First-principles data

Crystal & Symmetry & Case & observed & Functional & Remark & Result \\
\hline
SrN6 & Fddd & neutral O interstitial, 56-atom cell, N-rich & - & LAK & doubtful: it includes the strain energy of another functional's geometry & defect formation energy 0.9 eV \\
germanium diselenide & No. 122 & Se-site Sn (Sn$_{Se}$), sublattice concentration 1/32 & undoped GeSe2 (P21/c): band gap = 2.74 eV (at an unstated temperature) & r²SCAN+rVV10 & - & theoretical widest gap in the density of states around E$_F$ 1.324 eV; theoretical energy gap between occupied and unoccupied states 1.324 eV \\
Zr$_2$O & No. 164 & neutral O vacancy (V$_{O}$), supercell size: 27 atoms & - & r2SCAN & - & mean outward displacement of first-shell atoms from the defect site 0.016 Å; maximum host-atom displacement Δr$_{max}$ 0.018 Å \\
Fe$_6$Nb$_7$ mu phase & - & (10$\bar{1}$1) face, 12.6 Å thick & - & r²SCAN+rVV10 & - & density of electronic states g(E) within roughly 0.2 eV on either side of the Fermi level 0.923 states/eV per atom; near-E$_F$ spin polarization 2.93 %; highest spin moment of any atom 3.078 μB \\
Rh2Si & Pnma & (010) surface, 7.8 Å film & - & MACE-MPA-0 (machine-learned potential) & - & specific surface energy 2.2 J m⁻² \\
Cu$_5$Ru & No. 12 & (100) face, 15.4 Å thick & - & PBEsol & - & density of electronic states g(E) within roughly 0.2 eV on either side of the Fermi level 0.559 states/eV per atom \\
Cu2Sb-type MnAlGe & P4/nmm & Cr substituting for Mn, 1 in 8 & - & r2SCAN & - & length of lattice vector a 3.861 Å; unit-cell edge length c 5.972 Å; average distance from the impurity site to the 12 nearest atoms 2.643 Å; relative variation of the volume per atom 0.057 % \\
AuNaSe$_2$ & No. 14 & (010) face, 16.7 Å thick & - & HSE06 & - & ionization potential 5.6 eV \\
Hf3TiS4Se4 & Cm & sheet, 2 layers & - & r²SCAN+D3(BJ) & - & electron affinity χ 5.5 eV \\
ZrHf$_6$C$_3$N$_4$ & No. 12 & neutral Hf vacancy (V$_{Hf}$) (next to 6 C), 42-atom supercell, referenced to the pure elements & - & LDA & doubtful: it includes the strain energy of another functional's geometry & defect formation energy 9.3 eV \\
Al$_5$ZnSc$_6$ & No. 65 & (010) face, 21.2 Å thick & - & HSE06 & - & theoretical energy gap 0.0 eV \\
AuCsSe$_2$S & No. 15 & - & - & sX-LDA & - & theoretical minimum direct band gap 2.106 eV \\
Mo$_3$VNb & No. 63 & (001) face, 8.8 Å thick & - & PBEsol & - & specific surface energy 2.9 J m⁻² \\
SnTiSe$_4$ & No. 164 & - & - & SG4 & - & theoretical energy gap between occupied and unoccupied states 0.000 eV \\
NbZr$_4$C$_4$ & No. 87 & Zr-site Hf (Hf$_{Zr}$), sublattice concentration 1/16 & - & HSE06 & - & energy of substitution 0.0 eV \\
FeNi & No. 10 & - & Fe0.5Ni0.5 (alloy, Fm-3m): saturation moment per atom = 1.65 μB (magnetisation) & r2SCAN & - & net magnetic moment μ 1.8 μ_B/atom \\
Heusler GaIr$_2$Mn & - & - & a = 6.05 Å (L21, 298 K) & r2SCAN & - & length of lattice vector a 6.045 Å \\
Ga$_2$TiZr$_2$ & No. 127 & (100) face, 3.5 Å thick & - & HSE06 & doubtful: it includes the strain energy of another functional's geometry & specific surface energy 2.1 J m⁻² \\
Ga$_2$CuAu$_4$Sr & No. 166 & - & - & BEEF-vdW & - & density of electronic states g(E) within roughly 0.2 eV on either side of the Fermi level 0.394 states/eV per atom \\
WRu2Al & Fm-3m & neutral Ru vacancy, 32-atom cell & - & HSE06 & - & density of electronic states g(E) within roughly 0.4 eV on either side of the Fermi level 0.723 states/eV per atom \\
Ga3Al5As8 & Pm & - & - & HSE06 & - & theoretical widest gap in the density of states around E$_F$ 2.060 eV; theoretical energy gap between occupied and unoccupied states 2.060 eV \\
SnTi$_3$ & No. 139 & (100) face, 4.0 Å thick & - & r²SCAN+D3(BJ) & - & work function φ 4.0 eV \\
IrZrP & No. 62 & (100) face, 16.2 Å thick & - & PET-OMat-S (machine-learned potential) & - & specific surface energy 2.2 J m⁻² \\
Zr$_3$S & No. 1 & neutral Zr vacancy (V$_{Zr}$) (13-fold site), supercell size: 32 atoms & - & HSE06 & - & density of electronic states g(E) within roughly 0.4 eV on either side of the Fermi level 0.602 states/eV per atom \\
NiCs$_2$Cl$_5$ & No. 107 & (100) face, 7.2 Å thick & - & HSE06 & - & ionization potential 7.4 eV \\
4H-Ge & P63/mmc & Cr substituting for Ge (site 2 of 2), 1 in 32 & - & r2SCAN & doubtful: the moment doesn't fit the electron count, so bands are partly filled on this k-mesh & M$_{tot}$ per cell 2.222 μB; highest spin moment of any atom 2.894 μB \\
CuAu-ordered copper indium sulfide & - & In-site Hf (Hf$_{In}$), sublattice concentration 1/8 & undoped CuInS2 (phase not stated): band gap = 1.45 eV (photocathode material) & HSE06 & - & theoretical widest gap in the density of states around E$_F$ 1.274 eV; theoretical energy gap between occupied and unoccupied states 0.000 eV \\
Ni$_2$Zr$_5$ & No. 15 & (001) face, 9.3 Å thick & - & r²SCAN+rVV10 & - & density of electronic states g(E) within roughly 0.2 eV on either side of the Fermi level 1.083 states/eV per atom \\
CdZn4SeS3Te & C2 & - & - & Stillinger-Weber (force field) & - & average volume per atom 23 Å³/atom \\
Ti$_2$TaSiC$_4$ & No. 156 & (11$\bar{2}$0) face, 8.2 Å thick & - & PBEsol & - & specific surface energy 2.0 J m⁻² \\
Sr$_2$ZnPBi & No. 11 & - & - & SevenNet-0+D3(BJ) (machine-learned potential) & - & average volume per atom 30 Å³/atom \\
CrNa$_2$KO$_4$ & No. 121 & (100) face, 8.6 Å thick & - & r2SCAN & - & specific surface energy 0.5 J m⁻² \\